compound  space group  system  method  result  expt.
YCr6Ge6  P6/mmm  (10-11) surface, 11.6 Å film  HSE06 hybrid DFT  calculated electronic band gap 0.00 eV  bulk YCr6Ge6 (P6/mmm): band gap = 0 eV (a metal, no gap)
Ca2AlTaO6  P21/c  S substituting for O (site 1 of 3), 1 in 24  SevenNet-l3i5 (machine-learned potential)  substitutional energy 4.54 eV  -
monoclinic GdNbO4  -  P on the O site (P(O)) (3-fold site), site fraction 1/16  SevenNet-l3i5 (machine-learned potential)  substitutional energy 6.11 eV  -
Co3SnTa2  P6_3/mmc, hexagonal  -  r2SCAN meta-GGA  volume per atom 14.0 Å3/atom  -
(100) C2NTi6 surface  P4_2/mnm, tetragonal  t_film = 9.9 Å  HSE12s  density of states within about 0.2 eV of the Fermi energy 0.450 states/eV per atom  -
(100) ordered Cd0.5Hg0.5S surface  P-4m2, tetragonal  t_film = 18.6 Å  HISS  calculated electronic band gap 1.89 eV  -
G-phase Al16Co7Ti6  -  W on the Ti site (W(Ti)), site fraction 1/6  DFT (PBEsol)  density of states within about 0.4 eV of the Fermi energy 0.609 states/eV per atom  -
Ba2FeO6Zr  I4/mmm, tetragonal  neutral O vacancy (V(O)), 30-site supercell  PBEsol+DMFT  highest long-lived on-site d-electron moment in the paramagnetic (PM) phase 4.633 μ_B; largest instantaneous d-shell magnetic moment 4.666 μ_B  -